We ran PBE on ordered Mg0.5Zn0.5O [No. 156] (+2% biaxial strain parallel to (0001)) and found that its average volume per atom is 12.5 Å³/atom.

When PtPdGe2 [Pmc21] is calculated with r2SCAN, the average volume per atom is 16.3 Å³/atom.

When rutile-type silicon dioxide (-1.2% uniaxial deformation along [110]) is calculated with PBE, the average volume per atom is 8.0 Å³/atom. Experimentally, unstrained SiO2 (P42/mnm) has a volume of 7.77 Å³/atom (diffraction).

When SnPdRhRe [No. 216] (pressurized to 15 GPa) is calculated with PBE, the average volume per atom is 15.2 Å³/atom.

When Cd3Br4Cl2 [No. 2] (-1.2% biaxial strain parallel to (100)) is calculated with LDA, the average volume per atom is 26.0 Å³/atom.

When WZrTe8 [No. 89] is calculated with PBEsol, the average volume per atom is 28.9 Å³/atom.

When CoTiSi [No. 189] (-1.2% biaxial strain parallel to (11-20)) is calculated with PET-OMat-S (machine-learned potential), the average volume per atom is 12.8 Å³/atom.

When germanium(IV) nitride [No. 220] is calculated with TPSS, the average volume per atom is 11.8 Å³/atom.

We ran SevenNet-l3i5 (machine-learned potential) on In2Ga2SeTe3 [Fmm2] (+4.5% uniaxial strain along [010]) and found that its average volume per atom is 31.4 Å³/atom.

We ran PET-OMAD-S (machine-learned potential) on ordered In0.5Ga0.5As [No. 156] and found that its average volume per atom is 25.5 Å³/atom.

When RuNi3GeSi3 [Pm] is calculated with LDA, the average volume per atom is 12.3 Å³/atom.

When TiSi2O6 [No. 21] (-1% uniaxial deformation along [100]) is calculated with PET-OMat-S+D3(BJ) (machine-learned potential), the average volume per atom is 15.7 Å³/atom.